Ag1 Au1 In6 La2 (P4mm, tetragonal), superlattice, 1/1 stacking by r²SCAN => ρ 8.258 g/cm^3, average nearest-neighbor distance 2.854 Å, unit-cell parameter a 4.615 Å, mean nearest-neighbour (NN) distance of gold for a coordination number of 5 2.736 Å, mean nearest-neighbour (NN) distance of silver for a coordination number of 5 2.739 Å
1T-NbS<sub>2</sub> by r2SCAN+D3(BJ) => ρ 4.526 g/cm^3, average nearest-neighbor distance 2.471 Å, unit-cell parameter a 3.366 Å, c-axis lattice parameter 5.871 Å, mean nearest-neighbour (NN) distance of sulfur for a coordination number of 3 2.471 Å [expt.: NbS2 (P-3m1): a = 3.42, c = 5.938 Å (film, 293 K, synchrotron powder XRD); NbS2 (phase not stated): density 4.4 g/cm³]
La2CoNi (P-6m2), 4 + 4 superlattice by GGA-PBEsol => ρ 7.561 g/cm^3, average nearest-neighbor distance 2.626 Å, unit-cell parameter a 4.587 Å, c-axis lattice parameter 19.07 Å, mean nearest-neighbour (NN) distance of cobalt for a coordination number of 2 2.338 Å, mean nearest-neighbour (NN) distance of nickel for a coordination number of 2 2.429 Å
Co1 Ni3 S2 Se2 (Cmm2, orthorhombic), superlattice, 1/1 stacking by GGA-PBEsol => ρ 5.674 g/cm^3, average nearest-neighbor distance 2.194 Å, unit-cell parameter a 7.131 Å, cell parameter along the b axis 7.346 Å, c-axis lattice parameter 5.107 Å, mean nearest-neighbour (NN) distance of selenium for a coordination number of 4 2.312 Å
O3 Sr2 V1 (P-3m1, trigonal) by HSE (remark: not the ground state) => ρ 5.332 g/cm^3, average nearest-neighbor distance 2.388 Å, unit-cell parameter a 3.459 Å, c-axis lattice parameter 8.239 Å, mean nearest-neighbour (NN) distance of strontium for a coordination number of 6 2.515 Å
Bi1 Cd1 In1 Se1 (R3m, rhombohedral) by r²SCAN => ρ 6.333 g/cm^3, average nearest-neighbor distance 2.738 Å, unit-cell parameter a 4.590 Å, c-axis lattice parameter 22.21 Å, mean nearest-neighbour (NN) distance of bismuth for a coordination number of 4 2.858 Å
beta-Co by GGA-PBEsol (remark: doubtful) => ρ 9.416 g/cm^3 [expt.: density 8.8 g/cm³ (fcc, 298 K)]
Al1 Nb1 O4 (Fd-3m, cubic) by HSE => ρ 4.201 g/cm^3, average nearest-neighbor distance 1.787 Å, unit-cell parameter a 8.347 Å, mean nearest-neighbour (NN) distance of niobium for a coordination number of 4 1.838 Å
Co4 Ir2 Mo1 W1 (Amm2, orthorhombic), superlattice, 1/1 stacking by r²SCAN => ρ 14.70 g/cm^3, average nearest-neighbor distance 2.570 Å, unit-cell parameter a 4.222 Å, cell parameter along the b axis 5.295 Å, c-axis lattice parameter 9.097 Å, mean nearest-neighbour (NN) distance of tungsten for a coordination number of 12 2.622 Å
Bi4TeSeS (R-3m), 2 + 2 superlattice by r2SCAN+D3(BJ) => ρ 8.159 g/cm^3, average nearest-neighbor distance 2.975 Å, unit-cell parameter a 4.288 Å, c-axis lattice parameter 82.38 Å, mean nearest-neighbour (NN) distance of tellurium for a coordination number of 3 3.039 Å, mean nearest-neighbour (NN) distance of selenium for a coordination number of 3 2.886 Å
Cu3 Hf1 Ti1 (P2<sub>1</sub>/m, monoclinic), superlattice, 2/2 stacking by GGA-PBEsol => ρ 9.600 g/cm^3, average nearest-neighbor distance 2.584 Å, unit-cell parameter a 6.358 Å, cell parameter along the b axis 3.205 Å, c-axis lattice parameter 14.16 Å, interaxial angle β in the conventional cell 90.18 °
P1 S2 Sc3 (Immm, orthorhombic) by r²SCAN => ρ 3.504 g/cm^3, average nearest-neighbor distance 2.601 Å, unit-cell parameter a 3.716 Å, cell parameter along the b axis 5.245 Å, c-axis lattice parameter 11.18 Å, mean nearest-neighbour (NN) distance of phosphorus for a coordination number of 6 2.594 Å
NbRu2Zn (P4/mmm) by r²SCAN => ρ 10.25 g/cm^3, average nearest-neighbor distance 2.657 Å, unit-cell parameter a 3.137 Å, c-axis lattice parameter 5.930 Å, mean nearest-neighbour (NN) distance of niobium for a coordination number of 8 2.691 Å
Nb3 Ta3 Zn2 (R32, rhombohedral), superlattice, 1/1 stacking by r²SCAN => ρ 11.59 g/cm^3, average nearest-neighbor distance 2.648 Å, unit-cell parameter a 7.285 Å, c-axis lattice parameter 8.903 Å, mean nearest-neighbour (NN) distance of tantalum for a coordination number of 14 2.989 Å, mean nearest-neighbour (NN) distance of niobium for a coordination number of 14 2.993 Å
Ge1 S2 Sn1 (Pmc2<sub>1</sub>, orthorhombic), superlattice, 1/1 stacking by r2SCAN+rVV10 => ρ 4.687 g/cm^3, average nearest-neighbor distance 2.470 Å, unit-cell parameter a 3.777 Å, cell parameter along the b axis 4.440 Å, c-axis lattice parameter 10.79 Å, mean nearest-neighbour (NN) distance of tin for a coordination number of 3 2.650 Å
Br1 F1 K1 (I4/mmm, tetragonal) by HSE => ρ 3.100 g/cm^3, average nearest-neighbor distance 2.494 Å, unit-cell parameter a 3.883 Å, c-axis lattice parameter 19.61 Å, mean nearest-neighbour (NN) distance of potassium for a coordination number of 5 2.728 Å
Pt1 Ti2 (I4/mmm, tetragonal) by r²SCAN => ρ 10.15 g/cm^3, average nearest-neighbor distance 2.726 Å, unit-cell parameter a 3.148 Å, c-axis lattice parameter 9.607 Å, mean nearest-neighbour (NN) distance of platinum for a coordination number of 8 2.726 Å
Zr3Pt2Ni (P21/m) by r²SCAN => ρ 10.91 g/cm^3, average nearest-neighbor distance 2.737 Å, unit-cell parameter a 5.399 Å, cell parameter along the b axis 4.251 Å, c-axis lattice parameter 9.649 Å, interaxial angle β in the conventional cell 96.54 °
LaPdGa2Ge (Imm2) by r²SCAN => ρ 7.763 g/cm^3, average nearest-neighbor distance 2.681 Å, unit-cell parameter a 4.229 Å, cell parameter along the b axis 4.310 Å, c-axis lattice parameter 10.74 Å, mean nearest-neighbour (NN) distance of germanium for a coordination number of 5 2.572 Å
YLuBi2O8 (C2), 1 + 1 superlattice by HSE => ρ 8.693 g/cm^3, average nearest-neighbor distance 2.059 Å, unit-cell parameter a 7.245 Å, cell parameter along the b axis 11.08 Å, c-axis lattice parameter 5.211 Å, interaxial angle β in the conventional cell 132.3 °
Cd3 Mg1 S2 Se2 (R3m, rhombohedral), superlattice, 2/2 stacking by HSE => ρ 4.567 g/cm^3, average nearest-neighbor distance 2.549 Å, unit-cell parameter a 4.220 Å, c-axis lattice parameter 41.27 Å, mean nearest-neighbour (NN) distance of sulfur for a coordination number of 4 2.551 Å, mean nearest-neighbour (NN) distance of selenium for a coordination number of 4 2.615 Å
Au1 In2 (I4/mcm, tetragonal) by r²SCAN => ρ 10.59 g/cm^3, average nearest-neighbor distance 2.933 Å, unit-cell parameter a 6.798 Å, c-axis lattice parameter 5.787 Å, mean nearest-neighbour (NN) distance of gold for a coordination number of 10 2.941 Å [expt.: Au1 In2 (Fm-3m): density 10.3 g/cm³]
Ta1 V4 Zr1 (F-43m, cubic), superlattice, 1/1 stacking by GGA-PBEsol => ρ 8.649 g/cm^3, average nearest-neighbor distance 2.673 Å, unit-cell parameter a 7.150 Å, mean nearest-neighbour (NN) distance of tantalum for a coordination number of 16 2.997 Å, mean nearest-neighbour (NN) distance of zirconium for a coordination number of 16 2.997 Å
TaTi (Pmmm), 1 + 1 superlattice by r²SCAN => ρ 10.70 g/cm^3, average nearest-neighbor distance 2.724 Å, unit-cell parameter a 2.759 Å, cell parameter along the b axis 4.725 Å, c-axis lattice parameter 8.173 Å, mean nearest-neighbour (NN) distance of titanium for a coordination number of 11 2.942 Å